Calculated properties

PBE gives ordered Sc0.5Ga0.5N (space group P3m1, #156) (+1.5% biaxial strain in the (0001) plane) a volume of 13.4 Å³/atom.
Experimentally, CuLaO2 (R-3m) has a volume of 18.10 Å³/atom (diffraction). PBEsol gives delafossite CuLaO2 (space group R-3m, #166) a volume of 17.7 Å³/atom.
PBEsol predicts that TiTa3C4 (space group P4/mmm, #123) has a volume of 10.7 Å³/atom.
PBEsol predicts that WTiGe (space group R3m, #160) has a volume of 15.7 Å³/atom.
When unstrained BAs (F-43m) is measured, the volume is 13.63 Å³/atom (diffraction). PBEsol gives cubic BAs (space group F-43m) (+4.5% uniaxial strain along [111]) a volume of 14.1 Å³/atom.
SCAN gives RbO (space group P63/mmc, #194) a volume of 20.4 Å³/atom.
r²SCAN predicts that HfWSi (space group P3m1) has a volume of 17.8 Å³/atom.
PET-OMAD-S (machine-learned potential) predicts that half-Heusler PtMgSb (space group F-43m, #216) has a volume of 20.6 Å³/atom.
PBEsol gives RhRu3 (space group P-6m2, #187) a volume of 13.4 Å³/atom.
When TiH2 (Fm-3m) is measured, the volume is 7.25 Å³/atom (diffraction). CHGNet 0.3.0 (machine-learned potential) gives δ-titanium(II) hydride a volume of 7.2 Å³/atom.
Experimentally, Mg (P63/mmc) at ambient pressure has a volume of 23.79 Å³/atom (diffraction). PBE gives hexagonal close-packed elemental magnesium (at 6 GPa) a volume of 20.1 Å³/atom.
In the lab, NaSbF6 (Fm-3m) shows a volume of 17.13 Å³/atom (diffraction). PET-OMat-S (machine-learned potential) gives sodium antimony hexafluoride (space group Fm-3m, #225) a volume of 19.0 Å³/atom.
When PbS (Fm-3m) is measured, the volume is 25.91 Å³/atom (150 K, diffraction). PET-OMAD-S (machine-learned potential) gives galena (lead monosulfide) (space group Fm-3m, #225) a volume of 25.7 Å³/atom.
Measurements on CdTe (F-43m) find a volume of 34.01 Å³/atom (diffraction). Stillinger-Weber (force field) gives zinc-blende CdTe (space group F-43m) a volume of 34.4 Å³/atom.
PBEsol predicts that B2NP (space group P-4m2) (+0.5% uniaxial strain along [001]) has a volume of 8.6 Å³/atom.
r²SCAN gives InAlN2 (space group R-3m) a volume of 10.4 Å³/atom.